DFT results

| crystal | space group | case | theory | remark | result | experimental value |
|---|---|---|---|---|---|---|
| AlB2-type B2Lu | - | - | TPSS | - | density of states within about 0.4 eV of the Fermi level 0.270 states/eV per atom | - |
| CdO4Zn3 | Pm-3m, no. 221 | - | DFT-PBE | doubtful | density of states within about 0.4 eV of the Fermi level 0.033 states/eV per atom | - |
| NaCl-type AsSc | - | - | DFT-PBEsol | - | density of states within about 0.4 eV of the Fermi level 0.151 states/eV per atom; shear modulus (Hill average) 56.69 GPa; Young's modulus (Hill average) 141.3 GPa; elastic constant C11 212.1 GPa; elastic constant C12 33.30 GPa; elastic constant C44 41.42 GPa | - |
| B2 AlNi | Pm-3m, no. 221 | - | DFT-PBEsol | - | density of states within about 0.4 eV of the Fermi level 0.435 states/eV per atom; shear modulus (Hill average) 82.22 GPa; Young's modulus (Hill average) 213.0 GPa; elastic constant C11 227.4 GPa; elastic constant C12 146.4 GPa; elastic constant C44 131.6 GPa | shear modulus = 71.5 GPa (polycrystal, 295 K), Young's modulus = 183.1 GPa (ultrasonic pulse-echo), C11 = 211.5 GPa (B2), C12 = 143 GPa (B2, single crystal, 298 K), C44 = 112 GPa (B2, single crystal, 298 K) |
| cubic NZr | - | - | DFT-r2SCAN | - | density of states within about 0.4 eV of the Fermi level 0.322 states/eV per atom; Drude plasma energy (mean over directions) 8.915 eV; resistivity times mean free path, ρλ (mean over directions) 6.664 10⁻¹⁶ Ω m² | NZr (Fm-3m): plasma energy = 8.08 eV (film, Drude-Lorentz fit to a published dielectric function) |
| AuSb2 | Pa-3 | at 2 GPa | DFT-PBE | - | density of states within about 0.4 eV of the Fermi level 0.417 states/eV per atom | - |
| AuGa2 | Fm-3m, no. 225 | - | PBE+D3(BJ) | - | density of states within about 0.4 eV of the Fermi level 0.311 states/eV per atom; Drude plasma energy (mean over directions) 7.639 eV; resistivity times mean free path, ρλ (mean over directions) 10.15 10⁻¹⁶ Ω m² | - |
| antiperovskite AlLa3N | Pm-3m, no. 221 | - | DFT-PBEsol | - | density of states within about 0.4 eV of the Fermi level 0.585 states/eV per atom; shear modulus (Hill average) 45.34 GPa; Young's modulus (Hill average) 112.3 GPa; elastic constant C11 145.9 GPa; elastic constant C12 34.37 GPa; elastic constant C44 39.47 GPa | - |
| Au3CuSc4 | Im-3m, no. 229 | - | LDA+SOC | - | density of states within about 0.4 eV of the Fermi level 0.848 states/eV per atom | - |
| face-centered cubic Ti | - | - | DFT-PBE | - | density of states within about 0.4 eV of the Fermi level 1.696 states/eV per atom | - |
| alpha-Sn | Fd-3m, no. 227 | - | DFT-r2SCAN | - | density of states within about 0.4 eV of the Fermi level 0.048 states/eV per atom | - |
| CGeSi2 | P-4m2, no. 115 | - | DFT-PBEsol | - | density of states within about 0.4 eV of the Fermi level 0.201 states/eV per atom | - |
| A15 Mo3Si | Pm-3n | - | DFT-PBEsol | - | density of states within about 0.4 eV of the Fermi level 0.484 states/eV per atom; shear modulus (Hill average) 139.3 GPa; Young's modulus (Hill average) 356.5 GPa; elastic constant C11 503.9 GPa; elastic constant C12 151.6 GPa; elastic constant C44 119.1 GPa | Young's modulus = 304.11 GPa, C11 = 505 GPa (single crystal, nanoindentation), C44 = 130 GPa (single crystal, nanoindentation) |
| C4Hf3Nb | Pm-3m, no. 221 | - | DFT-PBEsol | doubtful | density of states within about 0.4 eV of the Fermi level 0.217 states/eV per atom | - |
| rutile O2Ru | - | - | DFT (LDA) | - | density of states within about 0.4 eV of the Fermi level 0.664 states/eV per atom | - |
| P3SY4 | Pm-3m, no. 221 | - | DFT (LDA) | - | density of states within about 0.4 eV of the Fermi level 0.200 states/eV per atom; shear modulus (Hill average) 68.24 GPa; Young's modulus (Hill average) 167.4 GPa; highest zone-centre vibration of the computed cell 305.2 cm⁻¹; energy of mixing from YS and YP in the Fm-3m structure -57.12 meV/atom; Poisson's ratio (Hill average) 0.226 | - |